orthorhombic Zn3Hg2MgTe6 (space group Pmm2, #25) by DFT-r2SCAN → average electron effective mass 0.09 m_0
cubic AlPtCoTi (space group F-43m, #216), uniaxial strain ε = +2.4% along [001] by DFT-PBEsol → density ρ 10.07 g/cm^3, mean NN distance 2.602 angstrom, smallest first-neighbour distance of titanium 2.602 angstrom, distance from Ti to its farthest first-shell neighbor 2.602 angstrom, avg. transverse strain ε_T -1.401 %
Nb5Se4 (space group I4/m), +0.75% shear strain between [001] and [100] by DFT-r2SCAN → mean NN distance 2.639 angstrom, smallest first-neighbour distance of niobium 2.612 angstrom, distance from Nb to its farthest first-shell neighbor 2.889 angstrom
In2B2Al3As7 (space group R3m), -3% biaxial strain in the (0001) plane by MVS → strong optical absorption onset E_onset at 10 μm⁻¹ 2.819 eV, reflectance at 589 nm 28.24 %, index of refraction at 589 nm 3.259, extinction coefficient k at 589 nm 0.171, index of refraction at 193 nm 1.815, extinction coefficient k at 193 nm 2.896
monoclinic Zr2IClBr4 (space group Cm, #8), ordering with Cm symmetry, 33% of pairs unlike by vdW-DF-cx (remark: doubtful: it includes the strain energy of another functional's geometry) → relative energy E_rel (reference: Amm2 ordering) 1.763 meV per atom
orthorhombic Ga2STe2 (space group Imm2, #44), biaxial ε_∥ = +1.5%, (100) plane by PET-OMAD-S+D3(BJ) (machine-learned potential) → strain energy per atom 3.140 meV per atom, mean in-plane stress σ_∥ (positive = tensile) 1.248 GPa
monoclinic ZnMgSr4Sb4 (space group Cm, #8) by mTASK → calculated direct band gap 1.779 eV
Hg2Zn5S4Se3 (space group R3m) by DFT-HSE06 → volume per atom 23 Å3/atom
orthorhombic Pb2CoLa (space group Cmcm, #63) by MS-PBEl → mean density of states in a window of roughly ±0.2 eV centred on E_F 0.626 states/eV per atom
Ta4Os2NiPdSn4 (space group I-4), +1.5% biaxial strain in the (001) plane by DFT-HSE06 → calculated bandgap energy 0.8 eV
tetragonal Mo4V3 (space group I4/mmm, #139), biaxial ε_∥ = -0.75%, (110) plane by DFT-r2SCAN → length of lattice vector a 3.079 angstrom, lattice parameter c 21.35 angstrom, density ρ 8.808 g/cm^3, mean NN distance 2.638 angstrom, smallest first-neighbour distance of vanadium 2.630 angstrom, distance from V to its farthest first-shell neighbor 2.682 angstrom
monoclinic AlBNP (space group C2/m, #12) by DFT (LDA) → reciprocal of the direction-averaged inverse hole effective mass 0.632 m_0
rhombohedral CoRh4Si2 (space group R-3m, #166), UUD spin structure by DFT-HSE06 → magnetization M 0.1 Bohr magnetons per atom
tetragonal MnCu2Ba2O2Se2 (space group I4/mmm, #139) by DFT-HSE06 → mean density of states in a window of roughly ±0.2 eV centred on E_F 0.026 states/eV per atom, spin polarization around the Fermi energy 9.17 %, maximum spin magnetic moment on a single atom 4.195 μ_B
hexagonal NbSe2 (space group P63mc, #186), uniaxial strain ε = +1% along [11-20] by r2SCAN+D3(BJ) → volume per atom 22 Å3/atom; vs observed: unstrained NbSe2 (P-6m2): volume 21.56 Å³/atom (diffraction)
perovskite-type Rh3LaB by r2SCAN+rVV10 → calculated bandgap energy 0.0 eV; vs observed: band gap 0 eV (a metal, no gap)
La2GeBr2 (space group R-3m), on the lattice of La2SnBr2 by HSE06+D3 → average electron effective mass 0.48 m_0
orthorhombic CuMn3 (space group Pmmn, #59), uniaxial strain ε = -0.75% along [001] by DFT-PBEsol (remark: doubtful) → magnetization M 0.2 Bohr magnetons per atom
Ge4SeTe3 (space group Pmc21), +1.5% biaxial strain in the (001) plane by evGW0@r2SCAN → calculated bandgap energy 0.6 eV
rhombohedral MoTaS2Se2 (space group R3m, #160) by rev-vdW-DF2 → formation enthalpy -0.9 eV/atom
CoNi5 (space group P4/mmm), +1.5% biaxial strain in the (001) plane by PBEsol+DMFT → max. long-lived d moment (PM state) 1.150 μ_B, largest instantaneous d-electron local moment 1.717 μ_B, effective mass enhancement 2.392
orthorhombic In4AuLiLa2 (space group Amm2, #38) by HSEsol+SOC → mean density of states in a window of roughly ±0.2 eV centred on E_F 0.423 states/eV per atom
C8H6S2 (space group P21/c), -0.75% uniaxial strain along [001] by SCAN → average electron effective mass 2.84 m_0
monoclinic Ga3In2P4As (space group Cm, #8) by MACE-MPA-0 (machine-learned potential) → volume per atom 24 Å3/atom
tetragonal XeF2 (space group I4/mmm, #139), under an applied pressure of 2 GPa by HSE06+D3 (remark: without LO-TO splitting) → highest-frequency Γ mode without LO–TO splitting 525 cm⁻¹
monoclinic Zn2Si2P3Sb (space group C2, #5) by SevenNet-0 (machine-learned potential) → frequency of the lowest Γ-point optical mode (negative values denote imaginary frequencies) 72.65 cm⁻¹
Ta2Cr3Ni (space group R-3m) by DFT-PBEsol → volume per atom 13 Å3/atom
orthorhombic Pb2Mg2S3Se (space group Cmm2, #35) by MACE-MPA-0 (machine-learned potential) → volume per atom 30 Å3/atom
YCuO3 (space group R-3c) by DFT-PBEsol → mean density of states in a window of roughly ±0.2 eV centred on E_F 0.251 states/eV per atom
trigonal ZrHf4S6Se4 (space group P3m1, #156) by r2SCAN+D3(BJ) → volume per atom 23 Å3/atom
rhombohedral Ru2W3 (space group R-3m, #166) by HISS → calculated bandgap energy 0.0 eV
monoclinic SnAl2GeSb2Te8 (space group Pm, #6) by rev-vdW-DF2 → mean density of states in a window of roughly ±0.4 eV centred on E_F 0.164 states/eV per atom